WC-type MoP, under uniaxial strain of -2% in the [11-20] direction by DFT-PBE → V/N 15 Å^3/atom; vs experiment: unstrained MoP (P-6m2): volume = 14.35 Å³/atom (diffraction)
wurtzite-derived ZnSiN2 by CHGNet 0.3.0 (machine-learned potential) → V/N 11 Å^3/atom
SrSc2ZrO6 [I-42m] by rigid-ion Morse (force field) → V/N 13 Å^3/atom
In3Ga2AlP6 [C222] by GFN1-xTB (tight binding) → V/N 24 Å^3/atom
chalcopyrite AgGaS2 [I-42d], started as I-42d by DFT-PBEsol → V/N 21 Å^3/atom; vs experiment: volume = 21.30 Å³/atom (diffraction)
Li4OI2 [I4/mmm] by DFT-PBEsol → V/N 18 Å^3/atom
NbP [I41md], +1.6% (001) biaxial strain by DFT-r2SCAN → V/N 16 Å^3/atom
inverse spinel MgGa2O4 [Imma], under uniaxial strain of +0.75% in the [001] direction by PET-OMAD-S (machine-learned potential) → V/N 10 Å^3/atom
FeBN2 [P-3m1], 2 GPa by rev-vdW-DF2 → V/N 9 Å^3/atom
ordered Cd0.5Hg0.5S0.5Se0.5 [P3m1] by WC → V/N 27 Å^3/atom
NiPt [R-3m], under uniaxial strain of -1.2% in the [0001] direction by MEAM (force field) → V/N 13 Å^3/atom
ordered Zr0.5Ti0.5N [P4/mmm] by PET-OMAD-S (machine-learned potential) → V/N 11 Å^3/atom